When Cr2MnO5 [C2/c, No. 15] is calculated with r2SCAN+U, the net magnetization is 0.0 Bohr magnetons per atom.

We ran r2SCAN on Sr [Fm-3m, No. 225] (no spin) and found that its average volume per atom is 57 Å³ per atom. In the lab, Sr (Fm-3m) shows a volume of 56.32 Å³/atom (diffraction).

We ran r2SCAN on EuO6SrTi2 [Cmmm, No. 65] and found that its average volume per atom is 12 Å³ per atom.

We ran r2SCAN on N6Ta2Y3 [I4/mmm, No. 139] and found that its incompressibility is 189 GPa.